First-principles data

formula; space group; case; theory; remark; result; expt.
La₄SnTe₄; C2/m, no. 12; -; PET-OMAD-S (machine-learned potential); -; "Hill-averaged shear modulus G_H 12.26 GPa; Young's modulus (Voigt–Reuss–Hill average) 33.06 GPa; Voigt-Reuss-Hill Poisson ratio ν_VRH 0.349; longitudinal sound velocity v_l (polycrystalline) 3.043 km/s; polycrystalline transverse sound velocity 1.467 km/s; elastic Debye temperature θ_D 145.6 K"; -
Ti₈Ir; I4/mmm, no. 139; -; MS0; -; density of states within about 0.2 eV of the Fermi energy 1.684 states/eV per atom; -
Fr₃RbBrCl₃; Amm2, no. 38; -; r²SCAN; -; m_e* 0.38 m₀; -
MgV2O5; Cmcm; at 9 GPa; r²SCAN; -; maximum site-projected spin moment 1.013 μ_B; -
RhNiAl; P3m1, no. 156; -; PBEsol; -; bulk elastic modulus 180 GPa; -
MoPd₅Te; P4/mmm, no. 123; in the CrPd₅Te lattice; PBEsol; -; density of states within about 0.4 eV of the Fermi energy 0.995 states/eV per atom; -
Mo₂Pt₂S₅Te₃; P3m1, no. 156; -; HSE06+D3(BJ); -; density of states within about 0.4 eV of the Fermi energy 0.298 states/eV per atom; -
Hf₂GeSiO₈; I4̄, no. 82; (001)-plane biaxial strain: +1%; HSE06@PBE; -; calculated smallest valence-to-conduction band gap at the same k-point 6.567 eV; -
Hf₈Ru₃Au; P4/mmm, no. 123; -; MS0; -; cell volume per atom 18.5 Å3/atom; -
SeOI2; P21/m; on the lattice of SOI2; r2SCAN+D3(BJ); -; bulk elastic modulus 12 GPa; -
MgMnZn₂N; P4/mmm, no. 123; in the MgMnNi₂N lattice; LAK; -; total magnetic moment per atom 0.61 μ_B/atom; -
Pb₃GeO₅; P4̄3m, no. 215; -; rSCAN; -; cell volume per atom 17.0 Å3/atom; Pb3GeO5 (P21): volume 16.69 Å³/atom (diffraction)
Mo₆Al₇; R3̄m, no. 166; +2% [0001] uniaxial strain, lateral dimensions fixed; EAM (force field); doubtful: it relaxed to a cell whose proportions differ from the given one's by over 8%; "E_strain 5.448 meV/atom; uniaxial stress (+ tensile, − compressive) 5.385 GPa"; -
layered lithium niobite; -; uniaxial [112̄0] strain of -1.2%; HSE06; -; "length of lattice vector a 2.888 Å; unit-cell parameter c 10.43 Å; D_calc 5.859 g/cm3; average nearest-neighbor distance ⟨d_NN⟩ 2.100 Å; minimum first-shell distance around O 2.095 Å; longest O bond length in the first coordination shell 2.127 Å"; unstrained LiNbO2 (hexagonal, P63/mmc): a = 2.906, c = 10.447 Å (X-ray powder diffraction)
P3-NaVS₂; -; +2% [112̄0] uniaxial strain, lateral dimensions fixed; PBEsol; not the ground state; "density of states within about 0.2 eV of the Fermi energy 1.015 states/eV per atom; avg. Fermi velocity v_F 0.865 10⁵ m/s; spin polarisation in the vicinity of the Fermi level 99.65 %; maximum site-projected spin moment 1.828 μ_B; E_strain 1.260 meV/atom; uniaxial stress (+ tensile, − compressive) 1.522 GPa"; -
ordered Rb₀.₅K₀.₅P₃; P4/mcc, no. 124; -; B3LYP; doubtful: it includes the strain energy of another functional's geometry; energy relative to the I422 ordering -1.286 meV/atom; -
Hf₃Nb₃Ir₂; Pmm2, no. 25; -; PET-OMat-S (machine-learned potential); -; cell volume per atom 18.3 Å3/atom; -
HfPo; Fm-3m; -; HSE06; doubtful: it includes the strain energy of another functional's geometry; formation energy per atom 0.26 eV per atom; -
TaCu4Al5; P4/mmm; -; PET-OMat-S (machine-learned potential); doubtful: it relaxed to a cell whose proportions differ from the given one's by over 8%; "Hill-averaged shear modulus G_H 38.05 GPa; Young's modulus (Voigt–Reuss–Hill average) 103.5 GPa; elastic tensor component C11 187.6 GPa; elastic tensor component C12 89.72 GPa; elastic tensor component C13 115.1 GPa; elastic tensor component C33 122.9 GPa"; -
Mn₆NiBi₂; P6̄2m, no. 189; -3% biaxial strain in (101̄0), no Poisson relaxation; PBEsol+DMFT; -; "maximum dynamically screened moment of a d shell in the paramagnetic state 3.646 μ_B; largest unscreened (instantaneous) d-shell local moment 3.762 μ_B"; -
Li₇TaO₆; R3, no. 146; (101̄0)-plane biaxial strain: +1%; r²SCAN; -; cell volume per atom 9.2 Å3/atom; -
Hf₂NbGa₂; P4/mbm, no. 127; in the Ta₂NbGa₂ lattice; optB88-vdW; -; calculated bandgap energy 0.00 eV; -
InAl₅As₃P₃; P3m1, no. 156; -; r2SCAN50; -; calculated bandgap energy 3.40 eV; -
AlYZn2; Fm-3m; -; LDA; -; minimum optical phonon frequency ω_min at the Γ point (imaginary modes negative) 125.9 1/cm; -
Ti5Co2; C2/c; -2% uniaxial strain along [010]; PBEsol; -; "E_strain 0.680 meV/atom; uniaxial stress (+ tensile, − compressive) -1.413 GPa"; -
Ni₃In; P6₃/mmc, no. 194; at 4 gigapascals; r²SCAN; -; "length of lattice vector a 5.245 Å; unit-cell parameter c 4.159 Å; D_calc 9.751 g/cm3; average nearest-neighbor distance ⟨d_NN⟩ 2.503 Å; minimum first-shell distance around Ni 2.463 Å; longest Ni bond length in the first coordination shell 2.781 Å"; Ni3In (Ni3Sn type, P63/mmc) at ambient pressure: a = 5.32 Å
MoP₂ (molybdenum diphosphide); Cmc2₁, no. 36; (001)-plane biaxial strain: +1.6%; SevenNet-0 (machine-learned potential); -; "E_strain 3.969 meV/atom; half-trace of the in-plane stress tensor (compression negative) 2.764 GPa"; -
CsGeN; P4/nmm; -; PBEsol; -; "polycrystalline transverse sound velocity 1.155 km/s; elastic Debye temperature θ_D 121.4 K"; -
Cs₂NaVI₆; P3̄m1, no. 164; [11̄00]–[0001] shear strain: +1.5%; r²SCAN; doubtful; E_strain 0.026 meV/atom; -
In₄Al₃N₇; R3m, no. 160; -; PET-OMAD-S (machine-learned potential); -; formation energy per atom -0.37 eV per atom; -
SbSe2; C2/m; started as C2; rev-vdW-DF2; -; cell volume per atom 27.0 Å3/atom; -
Ni2SiGe; Fm-3m; at 4 GPa; PBEsol; -; minimum optical phonon frequency ω_min at the Γ point (imaginary modes negative) 136.2 1/cm; -